According to PET-OMat-S (machine-learned potential), La7YO12 in Pm, No. 6 (+0.8% biaxial strain in the (001) plane) has a mean atomic volume of 15.9 Å³ per atom.
According to MACE-MPA-0 (machine-learned potential), Ni5Cu7 in P3m1, No. 156 has a mean atomic volume of 11.5 Å³ per atom.
According to SevenNet-0+D3(BJ) (machine-learned potential), Hf4O4TeS3 in I4mm, No. 107 (I4mm order with 43% unlike pairs) has a mean atomic volume of 15.8 Å³ per atom.
At the DFT (PBEsol) level, Pb2Ti3O8 in C2/m, No. 12 shows a mean atomic volume of 13.5 Å³ per atom.
At the DFT (PBEsol) level, Ir2Rh4Al3Ga3 in Pmmm, No. 47 (+0.8% uniaxial strain along [100]) shows a mean atomic volume of 13.4 Å³ per atom.
At the hybrid DFT (HSE06) level, MgMnCoPt in P-42m shows a mean atomic volume of 15.2 Å³ per atom.
According to r2SCAN+D3(BJ), C6H14AgN4O12 in P-1 (-1% biaxial strain in the (001) plane) has a mean atomic volume of 9.0 Å³ per atom.
According to hybrid DFT (HSE06), TaWMo4CuIr in Pmm2, No. 25 (+3% biaxial strain in the (010) plane) has a mean atomic volume of 15.9 Å³ per atom.
According to PBEsol+D3, NaCaP in F-43m, No. 216 has a mean atomic volume of 24.9 Å³ per atom.
At the PET-OMat-S (machine-learned potential) level, CrPt6Cu in Fm-3m, No. 225 shows a mean atomic volume of 14.7 Å³ per atom.
At the MACE-MPA-0 (machine-learned potential) level, TiMoPt4 in Pmmm shows a mean atomic volume of 15.5 Å³ per atom.
According to PET-OMAD-S+D3(BJ) (machine-learned potential), sulphur (S) in C2221, No. 20 has a mean atomic volume of 21.4 Å³ per atom. In the lab, S (Fddd) shows a volume of 25.76 Å³/atom (298 K, diffraction).
At the DFT (r2SCAN) level, La2Co2PbGe3Si2 in Ima2 shows a mean atomic volume of 19.2 Å³ per atom.
At the GFN1-xTB (tight binding) level, vanadium hemicarbide (V2C) in P-3m1, No. 164 shows a mean atomic volume of 10.9 Å³ per atom. In experiments on V2C (Pbcn), the volume is 10.99 Å³/atom (diffraction).
According to DFT (r2SCAN), Au8In2Bi in P-1, No. 2 (-1.6% biaxial strain in the (100) plane) has a mean atomic volume of 20.4 Å³ per atom.
According to PET-OMat-S (machine-learned potential), SnHg2Zn2Se5 in R3m, No. 160 has a mean atomic volume of 29.0 Å³ per atom.
According to PET-MAD-S 1.6 (machine-learned potential), B4 magnesium selenide (-0.75% uniaxial strain along [11-20]) has a mean atomic volume of 26.3 Å³ per atom.
According to PET-OMat-S (machine-learned potential), L12 PdCu3 (+0.75% uniaxial strain along [110]) has a mean atomic volume of 12.8 Å³ per atom. In experiments on unstrained PdCu3 (Pm-3m), the volume is 12.56 Å³/atom (diffraction).
According to MACE-MPA-0 (machine-learned potential), LiMgSc8Cd2Zn4 in P2/m, No. 10 has a mean atomic volume of 20.3 Å³ per atom.
At the DFT (r2SCAN) level, Pb3GeO8 in P2 (-1.5% biaxial strain in the (001) plane) shows a mean atomic volume of 12.4 Å³ per atom.
At the MACE-MPA-0 (machine-learned potential) level, Sr12Ag2AlIn in Cmmm shows a mean atomic volume of 43.0 Å³ per atom.
At the SevenNet-0 (machine-learned potential) level, MgTi3Ni4 in R-3m, No. 166 shows a mean atomic volume of 13.7 Å³ per atom.
At the PET-MAD-S 1.6+D3(BJ) (machine-learned potential) level, CdAl4Sb4Se in R3m (-2.4% uniaxial strain along [11-20]) shows a mean atomic volume of 28.6 Å³ per atom.
According to MACE-MPA-0 (machine-learned potential), Ag4C4N4Te3S in Pm, No. 6 (+1.5% biaxial strain in the (001) plane) has a mean atomic volume of 26.1 Å³ per atom.